Calculated properties

Mg2NiAu4 (I4/mmm) | DFT-r2SCAN | volumetric mass density 12.26 g/cc | average nearest-neighbour interatomic distance 2.773 angstrom | lattice constant a 5.577 angstrom | c lattice constant 7.797 angstrom | mean distance between the nickel site and the 12 closest atoms 2.778 angstrom
WCoRu (Imm2) | DFT-PBEsol | net magnetization 0.30 μ_B/atom
NbAl (P4/nmm, No. 129) | BLYP | calculated band gap Eg 0.00 eV
In2Sc3P2N3 (C2/m, No. 12) | DFT-HSE06 (remark: doubtful: it includes the strain energy of another functional's geometry) | enthalpy of formation -0.81 eV/atom
TaPt2Cu (I4/mmm, No. 139) | PET-OMAD-S (machine-learned potential) (remark: without LO-TO splitting) | ω_max(Γ) 176 cm-1
VRh2Ni (P4/mmm, No. 123), on the lattice of TiRh2Ni | DFT-r2SCAN (remark: doubtful) | lowest zone-centre optic mode frequency (negative when imaginary) 119.8 cm-1
Cd3Al3Sb2AsSe3 (Cm) | rSCAN | electron effective mass m* 0.12 m0
MgScNO (Pmma, No. 51) | MACE-MPA-0 (machine-learned potential) | lowest zone-centre optic mode frequency (negative when imaginary) 129.3 cm-1
InGa5Se5S (Cm, No. 8), at 2 GPa | r2SCAN+D3(BJ) | lattice constant a 15.68 angstrom | unit-cell parameter b 3.732 angstrom | c lattice constant 11.61 angstrom | volumetric mass density 5.257 g/cc | average nearest-neighbour interatomic distance 2.415 angstrom | smallest first-neighbour distance of selenium 2.432 angstrom
SnPS3 (R-3), -3% uniaxial strain along [11-20], other dimensions held | DD-r2SCANH | calculated minimum vertical band gap 2.633 eV
NaScIn2Cl6 (R3, No. 146) | PET-MAD-S 1.6 (machine-learned potential) | enthalpy of formation -1.81 eV/atom
HfZr2MoN4 (P2/m, No. 10) | DFT-r2SCAN | mean distance between the molybdenum site and the 6 closest atoms 2.280 angstrom
orthorhombic YInO3, at 1.5 GPa | DFT-HSE06 | calculated band gap Eg 4.37 eV [experimental value: YInO3 (P63cm) at ambient pressure: band gap 3.8 eV (powder, diffuse reflectance edge)]
PtPd2 (P-3m1, No. 164), +2% biaxial strain in the (0001) plane | DFT-r2SCAN | lattice constant a 2.817 angstrom | c lattice constant 6.677 angstrom | volumetric mass density 14.77 g/cc | average nearest-neighbour interatomic distance 2.748 angstrom | smallest first-neighbour distance of palladium 2.739 angstrom | maximum first-shell Pd–neighbour separation r_max 2.817 angstrom
RuSeF (P3m1, No. 156), on the lattice of RuSF | DFT-HSE06 | net magnetization 0.33 μ_B/atom
LiLaTe2 (R-3m, No. 166) | DFT-PBEsol | electron effective mass m* 0.38 m0
Ta3W2Ru (P4/mmm, No. 123) | SevenNet-0 (machine-learned potential) | lowest zone-centre optic mode frequency (negative when imaginary) 25.27 cm-1
Ti2Si (P-62m, No. 189) | DFT-r2SCAN | intrinsic resistivity at 300 K 28.0 μΩ-cm
Ba3La (P4/mmm, No. 123) | DFT-HSE06 | calculated band gap Eg 0.00 eV
ZnSn3O4 (Pmm2, No. 25) | CAM-B3LYP | calculated band gap Eg 3.47 eV
ordered AlCuSTe0.5Se0.5 (Cm, No. 8), on the lattice of Sc2Cu2S2TeSe | DFT-PBEsol (remark: without LO-TO splitting) | ω_max(Γ) 371 cm-1
Cu2Se (C2/m, No. 12) | rVV10 | mean atomic volume 17.1 Å³ per atom [experimental value: Cu2Se (F-43m): volume 16.60 Å³/atom (diffraction)]
LuHCl (R-3m) | BEEF-vdW | enthalpy of formation -1.36 eV/atom
Ta2NbV3Mn6 (Cmmm), +3% biaxial strain in the (010) plane | DFT-PBEsol (remark: without LO-TO splitting) | ω_max(Γ) 323 cm-1